First-principles data

Crystal; Symmetry; lab value; Theory; Calculated bandgap energy [eV]
rhombohedral magnesium thioaluminate; R-3m; MgAl2S4 (Pnma): optical gap 4.33 eV (at 13 K, by optical absorption, on a single crystal); r2SCANh; 3.09
orthorhombic Fe2TiSi; Pnma; Fe2TiSi (full Heusler L2_1, Fm-3m): band gap 0.4 eV (film, 300 K, optical absorption); HSE; 0.00
cubic SrMg3In; Fm-3m; -; r²SCAN; 0.00
tetragonal Rb3Hg2Cl7; I4/mmm; -; HSEsol; 1.56
trigonal TiSnSi; P-3m1; -; r²SCAN; 0.00
orthorhombic AlB3C3; Pnma; -; HSE; 2.10
trigonal Mo2Te3Se; P3m1; -; r2SCAN+rVV10; 0.67
orthorhombic aluminium trifluoride; Pnma; AlF3 (R-3c): band gap 11.0 eV (approximate value); DD-r2SCANH; 13.22
monoclinic Y3O4; C2/m; -; r²SCAN; 1.44
orthorhombic Ta6GeBi; Pmma; -; r²SCAN; 0.00
monoclinic Ba2Bi2OSe4; P21/m; -; r²SCAN; 1.62
monoclinic Ni2InAlO5; P21; -; HSE; 3.38
orthorhombic HgCd3Te4; Pmn21; Cd0.75Hg0.25Te (alloy, F-43m): optical gap 1.03 eV (film, electrodeposited, annealed at 300 C, optical absorption); G0W0 with spin-orbit coupling; 1.06
rhombohedral Al2Sn3N4; R3m; -; r2SCAN+rVV10; 0.00
orthorhombic Li5BO4; Pbca; -; HSE; 7.55
Mg2NF; R-3m; -; HSE; 2.04